Simulation summary

PBE+D3(BJ) run on SSeTi in #156 finished: mean atomic volume = 19.2 A^3/atom
DFT (PBEsol) run on cubic BaSnO3 in Pm-3m, -1.5% uniaxial strain along [110] finished: lowest zone-center optical phonon frequency (negative if imaginary) = 122.6 cm-1
TPSS run on Si4GeCSn2 in Cm finished: mean atomic volume = 21.2 A^3/atom
DFT (PBEsol) run on B1 lanthanum phosphide, ε_biax = +3% in the (001) plane finished: mean atomic volume = 28.1 A^3/atom; vs experimental value: unstrained LaP (Fm-3m): volume = 27.18 Å³/atom (diffraction)
AM05 run on Hf2KLaO6 in #225 finished: theoretical Eg^dir = 2.714 eV
DFT (PBEsol) run on Be5Pd in #216, ε_biax = -0.5% in the (110) plane finished: density of states within about 0.2 eV of the Fermi energy = 0.144 states/eV per atom
HSE06@PBE run on BaCa3O4 in #12, lattice parameters set to SrCa3O4 values finished: theoretical bandgap energy = 4.56 eV
DFT (PBEsol) run on As2In5P3 in #160 finished: a-axis length = 4.216 Å, unit cell dimension c = 51.65 Å, crystal density = 5.118 g/cm3, nearest-neighbor distance averaged over all atoms = 2.564 Å